DFT-r2SCAN gives Fe₂Co₂BeB₄ [#71] a G-modulus of 149 GPa and an elastic modulus (E) of 365 GPa. DFT-r2SCAN predicts that Cs₂Rb₂(N₃)₃Cl [#201] has a G-modulus of 9 GPa and an elastic modulus (E) of 23 GPa. DFT-r2SCAN gives Nd₃TaO₇ [#63] a G-modulus of 82 GPa and an elastic modulus (E) of 207 GPa. DFT-r2SCAN gives NaTl-type LiZn [Fd-3m] a G-modulus of 29.6 GPa and an elastic modulus (E) of 73.6 GPa. DFT-r2SCAN predicts that tetrataenite (FeNi) has a G-modulus of 83 GPa and an elastic modulus (E) of 219 GPa. DFT-r2SCAN gives Yb₂InPb₂ [#65] a G-modulus of 22 GPa and an elastic modulus (E) of 57 GPa. DFT-r2SCAN predicts that NaCaTi₂SiO₆(PO₄) [#5] has a G-modulus of 68 GPa and an elastic modulus (E) of 171 GPa. DFT-r2SCAN gives ScRhAl₅ [#123] a G-modulus of 72.2 GPa and an elastic modulus (E) of 178 GPa. DFT-r2SCAN gives MoCoB [#62] a G-modulus of 195.4 GPa and an elastic modulus (E) of 489 GPa. DFT-r2SCAN predicts that HfO2 [Pbcn] has a G-modulus of 82.8 GPa and an elastic modulus (E) of 217 GPa. When HfO2 (P21/c) is measured, the shear modulus is 109.2 GPa (powder, sonic resonance at room temperature). When HfO2 (monoclinic, P21/c) is measured, the Young's modulus is 240 GPa (298 K). DFT-r2SCAN gives Na₂TiSi₄O₁₁ [#79] a G-modulus of 47 GPa and an elastic modulus (E) of 109 GPa. DFT-r2SCAN gives RbNaSiO₃ [#9] a G-modulus of 19.6 GPa and an elastic modulus (E) of 52.7 GPa.